{"compound": "ZrS5", "space_group": "Cmcm", "method": "MACE-MPA-0+D3(BJ) (machine-learned potential)", "remark": "without LO-TO splitting", "highest zone-center phonon [cm-1]": 518}
{"compound": "In2TiCl6", "space_group": "P-3m1", "method": "rev-vdW-DF2", "calculated band gap [eV]": 1.36}
{"compound": "AgScSi2", "space_group": "P4/nmm, No. 129", "method": "PBEsol", "remark": "without LO-TO splitting", "highest zone-center phonon [cm-1]": 322}
{"compound": "CrO (chromium(II) oxide)", "space_group": "P4_2/mmc, No. 131", "system": "-2.4% biaxial strain in the (001) plane, other dimensions held", "method": "PBEsol", "magnetic moment [μB/atom]": 0.00}
{"compound": "dry ice (carbon dioxide)", "method": "evGW0@PBEsol", "calculated band gap [eV]": 11.09}
{"compound": "CsCl-type GaRu", "system": "+0.75% biaxial strain in the (001) plane", "method": "PET-OMAD-S (machine-learned potential)", "remark": "without LO-TO splitting", "highest zone-center phonon [cm-1]": 219}
{"compound": "SnCrSrPbO6", "space_group": "F-43m, No. 216", "system": "on the lattice of BaSrCrSnO6", "method": "r2SCAN", "mean distance to the nearest neighbour [Å]": 2.126, "mean distance from the Pb site to its 12 nearest neighbours [Å]": 2.823}
{"compound": "PdMo", "space_group": "Pmma, No. 51", "method": "r2SCAN", "lattice constant a [Å]": 4.460, "lattice constant b [Å]": 2.718, "lattice constant c [Å]": 4.956, "density [g/cm³]": 11.18, "mean distance to the nearest neighbour [Å]": 2.718, "shortest distance from Pd to its first shell of neighbours [Å]": 2.718}
{"compound": "C24H16", "space_group": "P21", "system": "at 4 GPa", "method": "CHGNet 0.3.0+D3(BJ) (machine-learned potential)", "remark": "doubtful: it relaxed to a cell whose proportions differ from the given one's by over 8%", "volume [Å³/atom]": 7.3, "experimental value": "C24H16 (P21) at ambient pressure: volume 9.31 Å³/atom (293 K, diffraction)"}
{"compound": "Al3CuAg4", "space_group": "P2/m, No. 10", "method": "WC", "calculated band gap [eV]": 0.00}
{"compound": "InB3P3As", "space_group": "Cm", "system": "+0.5% biaxial strain in the (001) plane", "method": "r2SCAN", "longest distance from In to its first shell of neighbours [Å]": 2.443, "strain normal to the (001) plane [%]": -0.387}
{"compound": "RuO2", "space_group": "P42/mnm", "method": "PBEsol", "volume [Å³/atom]": 10.3, "experimental value": "volume 10.46 Å³/atom (diffraction)"}
{"compound": "Al5NiMn4", "space_group": "P4/mmm, No. 123", "system": "-2% biaxial strain in the (100) plane", "method": "PET-OMat-S (machine-learned potential)", "volume [Å³/atom]": 12.7}
{"compound": "In2Au3Ag3", "space_group": "C2, No. 5", "system": "+1% biaxial strain in the (001) plane", "method": "r2SCAN", "volume [Å³/atom]": 18.5}
{"compound": "Zn2Ba", "space_group": "Imma, No. 74", "method": "r2SCAN", "lattice constant a [Å]": 5.055, "lattice constant b [Å]": 8.104, "lattice constant c [Å]": 7.539, "density [g/cm³]": 5.765, "mean distance to the nearest neighbour [Å]": 2.899}
{"compound": "TaTi2SiGe5", "space_group": "C2, No. 5", "method": "optB88-vdW", "calculated band gap [eV]": 0.00}